* Ge2SSe (P21/m), +0.75% uniaxial strain along [010]: LDA conduction-band effective mass 0.18 mₑ
* MnGa2Ge (P42/mnm): PBE net magnetic moment μ 0.0 μB/atom
* TiNbN2 (P4/mmm), -0.5% uniaxial strain along [001]: rev-vdW-DF2 electronic DOS in a window of about ±0.2 eV centered on the Fermi energy 0.447 states/eV per atom, mean Fermi speed 8.124 10⁵ m/s, energy difference ΔE with respect to the unstrained lattice 0.526 meV atom⁻¹, applied uniaxial stress (σ > 0 for tension) -3.251 GPa
* PtIrSi (Pm): r2SCAN electronic DOS in a window of about ±0.2 eV centered on the Fermi energy 0.545 states/eV per atom
* TaZrN2 (P-6): PBE electronic DOS in a window of about ±0.4 eV centered on the Fermi energy 0.367 states/eV per atom
* LaSn2 (Cmmm): PBE+D3(BJ) electronic DOS in a window of about ±0.2 eV centered on the Fermi energy 0.489 states/eV per atom
* GaAlP2 (P3m1): GFN1-xTB (tight binding) V/N 22 Å3/atom
* B20 CrSi: r2SCAN electronic DOS in a window of about ±0.2 eV centered on the Fermi energy 0.959 states/eV per atom
* Zn4S5F3 (Imm2): PBE electronic DOS in a window of about ±0.4 eV centered on the Fermi energy 0.216 states/eV per atom
* CuIn2Al3O8 (Cm), +0.8% biaxial strain in the (001) plane: PBE V/N 12 Å3/atom
* CuAlO2 (P3m1): PBEsol V/N 11 Å3/atom; vs lab value: CuAlO2 (R-3m): volume 10.04 Å³/atom (diffraction)
* Y2Sc2GaN5 (R3m): PET-OMAD-S (machine-learned potential) V/N 12 Å3/atom
* Mn2CdZnO4 (P4/mmm), on the lattice of Mg2CdZnO4: LDA electronic DOS in a window of about ±0.2 eV centered on the Fermi energy 0.234 states/eV per atom, DOS spin polarization near E_F 47.24 %, maximum spin magnetic moment on a single atom 4.244 μB
* pyrophanite (MnTiO3): PET-OMat-S (machine-learned potential) V/N 11 Å3/atom; vs lab value: volume 10.89 Å³/atom (diffraction)
* Rb2ScAgBr6 (P4/mmm), P4/mmm order with 33% unlike pairs: PET-OMat-S+D3(BJ) (machine-learned potential) V/N 33 Å3/atom
* Pt3Al (Pm-3m), on the lattice of Pt3In: PBEsol electronic DOS in a window of about ±0.2 eV centered on the Fermi energy 0.761 states/eV per atom, mean Fermi speed 3.586 10⁵ m/s, G_VRH 69.34 GPa, Young's modulus (Voigt–Reuss–Hill average) 180.8 GPa, C11 228.1 GPa, C12 115.9 GPa
* YCuF2Cl2 (P4mm): r2SCAN+rVV10 ΔH_f -2.6 eV per atom
* Cr2AlNbTe6 (R3): PET-OMat-S (machine-learned potential) C44 38.98 GPa, polycrystalline Poisson's ratio ν (Hill average) 0.215, aggregate compressional wave velocity V_P 3.341 km s⁻¹, transverse elastic wave velocity in the polycrystal 2.013 km s⁻¹, Debye temperature from elastic constants 225.2 K
* ScInN2 (P3m1): HSE06 theoretical direct gap E_g,dir 2.351 eV
* Ti2MoRu (P2/m): PBEsol electronic DOS in a window of about ±0.2 eV centered on the Fermi energy 1.040 states/eV per atom, mean Fermi speed 3.705 10⁵ m/s
* MoSiC2 (P63mc), -1% biaxial strain in the (0001) plane: LDA electronic DOS in a window of about ±0.2 eV centered on the Fermi energy 0.378 states/eV per atom
* Si2CGe (Pmn21), -0.75% biaxial strain in the (001) plane: PBE V/N 15 Å3/atom
* GeSi2O6 (C2): RPBE direction-averaged hole mass m_h (harmonic mean) 3.229 mₑ
* TiSeTe, sheet, on the lattice of HfSeTe: PBE (remark: doubtful) WF 5.0 eV
* SnGe3Si2N8 (Pm), +2.25% shear strain between [001] and [010]: PBEsol theoretical electronic band gap 2.2 eV
* YSc2GaN4 (R-3m), R-3m order with 20% unlike pairs: SevenNet-l3i5 (machine-learned potential) V/N 12 Å3/atom
* Hf4ZrC4O (R3m), -0.8% uniaxial strain along [1-100]: PBE V/N 13 Å3/atom
* cubic BaTiO3 (Pm-3m): rigid-ion Morse (force field) (remark: without LO-TO splitting) highest phonon wavenumber at q = 0 (without LO–TO splitting) 644 cm⁻¹; vs lab value: BaTiO3 (tetragonal perovskite, P4mm): highest zone-centre phonon 520 cm⁻¹ (powder, 300 K, Raman spectroscopy)
* CaMg2Bi2 (P-3m1), +1% biaxial strain in the (0001) plane, other dimensions held: PET-OMAD-S (machine-learned potential) energy difference ΔE with respect to the unstrained lattice 1.624 meV atom⁻¹, mean in-plane stress σ_∥ (positive = tensile) 0.874 GPa
* W3MoS8 (Imm2), -4.5% uniaxial strain along [100], other dimensions held: LDA energy difference ΔE with respect to the unstrained lattice 31.65 meV atom⁻¹, applied uniaxial stress (σ > 0 for tension) -14.12 GPa
* Pb5P (R32): PBEsol V/N 27 Å3/atom
* In2GaAl3P6 (Cm): PBEsol direction-averaged hole mass m_h (harmonic mean) 0.254 mₑ